DFT results

HSE06@PBE run on In2GaAlN4 [Pm], +2% uniaxial strain along [010], other dimensions held finished: theoretical VBM–CBM gap = 1.63 eV
GFN1-xTB (tight binding) run on BN (boron nitride) [#187] finished: theoretical Eg (direct) = 3.972 eV [expt.: BN (hexagonal layered, P63/mmc): smallest direct gap = 6.36 eV (film, 300 K, photocurrent excitation spectroscopy)]
DFT (PBEsol) run on Ni4SiGe3 [#6], lattice fixed to that of Pt4SiGe3 finished: density of states N(E) averaged over approximately EF ± 0.2 eV = 0.388 states/eV per atom
TPSS run on KMgYN2 [#115], at p = 2 GPa finished: hole effective mass mh* harmonically averaged over directions = 2.496 mₑ
PBE+U run on CdZnO2 [P3m1], at 5 GPa finished: lowest zone-center optical phonon frequency (negative if imaginary) = 61.57 cm-1
DFT (PBEsol) run on Mn6AuZnN2 [#123] finished: density of states N(E) averaged over approximately EF ± 0.2 eV = 0.747 states/eV per atom, spin polarisation near the Fermi level = -10.52 %, max. atomic spin moment ms = 2.791 Bohr magnetons
DFT (PBEsol) run on Pb2MoWO8 [I-4] finished: cell parameter a = 5.447 Å, lattice constant c = 11.94 Å, D_calc = 7.710 g/cm3, mean nearest-neighbour (NN) spacing = 1.923 Å, d_min(Pb–first shell) = 2.581 Å, longest center-to-vertex distance in the Pb coordination polyhedron = 2.623 Å [expt.: PbMo0.5W0.5O4 (alloy, tungstenian wulfenite (chillagite), I41/a): density = 7.5 g/cm³ (single crystal, natural mineral, specific gravity, W:Mo about 1:1)]
DFT (PBEsol) run on TlRbSn2I6 [P4/mmm] finished: average volume per atom = 45.7 A^3/atom
WC+SOC run on LaRu2As2 [#139] finished: density of states N(E) averaged over approximately EF ± 0.2 eV = 0.544 states/eV per atom
PBEsol+D3 run on Si2GeO6 [#21], uniaxially strained by +2% along [100], zero transverse strain (remark: doubtful) finished: hole effective mass mh* harmonically averaged over directions = 2.671 mₑ
DFT (PBE) run on hcp Cu [P63/mmc], -2.4% biaxial strain in the (11-20) plane finished: lowest zone-center optical phonon frequency (negative if imaginary) = 114.6 cm-1
PET-OMat-S (machine-learned potential) run on Ga2Sb2SeSTe4 [Imm2] finished: formation energy from the elements = -0.09 eV/atom
r2SCAN0 run on TiSnS3Se [#156] (remark: doubtful: the step to a band edge, which was taken from another method's bands, may not hold here) finished: theoretical VBM–CBM gap = 1.45 eV
DFT (PBE) run on Ta5V3N8 [#42] finished: average volume per atom = 10.2 A^3/atom
TPSS run on Ti3HfSi4 [#47] finished: density of states N(E) averaged over approximately EF ± 0.2 eV = 0.543 states/eV per atom
r2SCAN meta-GGA run on corundum-type titanium(III) oxide [#167], (10-10) in-plane biaxial strain of +1% finished: theoretical VBM–CBM gap = 0.00 eV [expt.: unstrained Ti2O3 (corundum, R-3c): band gap = 0.1 eV (approximate, low-temperature insulating phase)]
DFT (PBEsol) run on rocksalt lithium hydride, ε_biax = +2% in the (001) plane, all other strains zero finished: lowest zone-center optical phonon frequency (negative if imaginary) = 553.5 cm-1, average high-frequency dielectric constant = 4.633, directionally averaged long-wavelength refractive index = 2.152, birefringence Δn (ne − no) = -0.040 [expt.: unstrained LiH (Fm-3m): refractive index = 1.9847 (at 589.2 nm, 298 K, prism refraction); unstrained LiH (NaCl type, Fm-3m): electronic permittivity = 3.6 (infrared reflectivity oscillator fit)]
DFT (PBE) run on CdS [P63/mmc] finished: theoretical VBM–CBM gap = 0.49 eV [expt.: CdS (wurtzite, P63mc): band gap = 2.42 eV (at Γ)]
HSE06@PBE run on PtS [P42/mmc], +1% biaxial strain in the (001) plane finished: theoretical Eg (direct) = 1.697 eV [expt.: unstrained PtS (tetragonal, B17, P42/mmc): optical gap = 0.8 eV (polycrystal)]
DFT (PBE) run on NiCu2 [I4/mmm], +0.8% biaxial strain in the (001) plane finished: out-of-plane strain ε⊥ for the (001) orientation = -1.177 %
revTPSS run on SnHfO4 [I41/a] finished: theoretical VBM–CBM gap = 3.10 eV
DFT (PBEsol) run on beta-tridymite silica finished: theoretical Eg (direct) = 5.539 eV [expt.: SiO2 (P42/mnm): optical gap = 8.75 eV (single crystal, 290 K, optical absorption threshold)]
DFT (PBEsol) run on Ga2NSb [#156], at p = 5 GPa finished: average volume per atom = 17.1 A^3/atom
PW91 run on GeIn2S2Te2, sheet, on the lattice of GeBi2S2Te2 finished: density of states N(E) averaged over approximately EF ± 0.2 eV = 0.262 states/eV per atom
DFT (PBEsol) run on Sb2SeTe2, sheet, -0.5% uniaxial strain along a shortest lattice vector finished: strain energy per atom = 0.142 meV/atom, uniaxial stress (tension positive) = -0.283 N/m
MACE-MPA-0 (machine-learned potential) run on hexagonal close-packed niobium finished: lowest zone-center optical phonon frequency (negative if imaginary) = -62.47 cm-1
PBE+D3(BJ) run on SnSSe [#12], uniaxially strained by -2.25% along [010], zero transverse strain finished: theoretical VBM–CBM gap = 0.66 eV [expt.: SnSSe (alloy, P-3m1): band gap = 1.59 eV (nanostructure, diffuse reflectance)]
DFT (PBEsol) run on Co2GeSi [P21], +2.4% uniaxial strain along [001], other dimensions held (remark: without LO-TO splitting) finished: highest-frequency Γ mode without LO–TO splitting = 408 cm-1
DFT (PBEsol) run on SnSiGe2 [#6], uniaxial strain ε = +1% along [001] finished: average volume per atom = 24.8 A^3/atom
DFT-LDA run on CSi7 [P-43m] finished: density of states N(E) averaged over approximately EF ± 0.2 eV = 0.059 states/eV per atom, G_VRH = 77.53 GPa, modulus of elasticity (Hill average) = 189.7 GPa, second-order elastic constant C11 = 193.1 GPa, second-order elastic constant C12 = 75.11 GPa, second-order elastic constant C44 = 93.09 GPa
rev-vdW-DF2 run on Sn3Pb5Se7Te [#6] (remark: doubtful: the gap is so narrow that the bands may be inverted) finished: CBM effective mass = 0.17 mₑ
PET-OMat-S (machine-learned potential) run on Sn2GeSi [#115], (001) in-plane biaxial strain of -1.5% (remark: without LO-TO splitting) finished: highest-frequency Γ mode without LO–TO splitting = 329 cm-1